Calculated properties

Compound	Symmetry	System	Theory	Computed band gap [eV]	expt.
Y$_{3}$AlO$_{6}$	Cm, #8	under +2.25% shear between [100] and [010]	PBE	3.34	-
Ag$_{3}$Ga$_{5}$	Amm2, #38	using the Ag$_{3}$Al$_{5}$ cell parameters	PBEsol	0.00	-
Ca3SO6	P21/m	on the lattice of Pb3SO6	HSE06@PBE	3.97	-
wurtzite aluminum nitride	-	+2.4% biaxial strain parallel to (0001)	GW (G₀W₀@PBE)	5.28	unstrained AlN (wurtzite, P63mc): band gap 6.2 eV (298 K)
Pb$_{2}$TiSnO$_{6}$	Fm$\bar{3}$m, #225	-	PBEsol	2.57	-
ordered GaSe$_{0.5}$S$_{0.5}$	P6$_{3}$mc, #186	-1% biaxial strain parallel to (0001)	HSE06@PBE	2.14	-
ZrTi$_{3}$Ge$_{4}$Si$_{4}$	C2, #5	under uniaxial strain of +0.5% in the [001] direction	PBEsol	0.00	-
SnPtS$_{4}$	P3m1, #156	-	PBE+D3(BJ)	0.71	-
MoS2	-	sheet	revPBE	1.81	-
Ti$_{2}$ZnSn	Pmmm, #47	-	PBE	0.00	-
zinc blende Si$_{0.5}$Ge$_{0.5}$	-	under biaxial strain of +1.6% in the (001) plane, other dimensions fixed	GW (G₀W₀@PBE)	0.89	Si0.5Ge0.5 (alloy, amorphous): optical gap 1.45 eV (film, hydrogenated a-Si,Ge:H, about 50 at.% Ge, glow discharge, Tauc plot)
PtNiAl$_{2}$	P2$_{1}$, #4	+1.6% biaxial strain parallel to (010)	SCAN	0.00	-
LaHg$_{2}$	P6/mmm, #191	-1% biaxial strain parallel to (0001)	revPBE	0.00	-
GeO2	C2221	-	HSE06	4.98	GeO2 (rutile, P42/mnm): band gap 4.68 eV (10 K, optical absorption)
InAlS3	Cm	-3% uniaxial strain along [010], other dimensions held	LDA	0.66	-
ordered InSe$_{0.5}$S$_{0.5}$	-	ultrathin sheet	r2SCAN	2.06	-
BaBe$_{3}$O$_{4}$	P$\bar{6}$2c, #190	-	PBE0@PBE	6.64	-
BiAlO$_{3}$	R3m, #160	under biaxial strain of +1.5% in the (0001) plane, other dimensions fixed	HSE06@PBE	4.02	-
BaLiTeF	P4/nmm, #129	-0.8% biaxial strain parallel to (110)	r2SCAN	3.06	-
MnPbO$_{3}$	R$\bar{3}$c, #167	pressurized to 2.5 GPa	RPBE	0.00	-
SrPbCrNbO$_{6}$	F$\bar{4}$3m, #216	-	PBEsol	0.59	-
In$_{2}$AlPSb$_{2}$	P3m1, #156	using the In$_{2}$AlAsSb$_{2}$ cell parameters	PBE+D4	0.00	-
ordered Sc$_{0.5}$Ga$_{0.5}$N	P$\bar{4}$m2, #115	-	HSEsol	3.11	-
BaSrZrNbO6	P4mm	-	LDA	0.00	-
NaMgBi	P4/nmm, #129	-	PBEsol	0.15	-
Pt$_{4}$Pd$_{2}$GeSi$_{2}$	Immm, #71	+3% [010] uniaxial strain, lateral dimensions fixed	MS2	0.00	-
NaO	Immm	-1.2% biaxial strain in the (010) plane	GW (G₀W₀@PBE)	5.03	-
In4AlPAs4	Cm	-3% biaxial strain in the (010) plane	rev-vdW-DF2	0.19	-
WMnCo2P2	Pmn21	-	PBEsol	0.00	-
Ta$_{2}$Mo$_{4}$CN$_{5}$	P3m1, #156	-1% biaxial strain parallel to (0001)	r2SCAN	0.00	-
CsRbSr$_{2}$Cl$_{6}$	Amm2, #38	-0.5% biaxial strain parallel to (001)	HSE06@PBE	6.63	-
AlAsO4	I-4	-	HSE06@PBE	6.38	-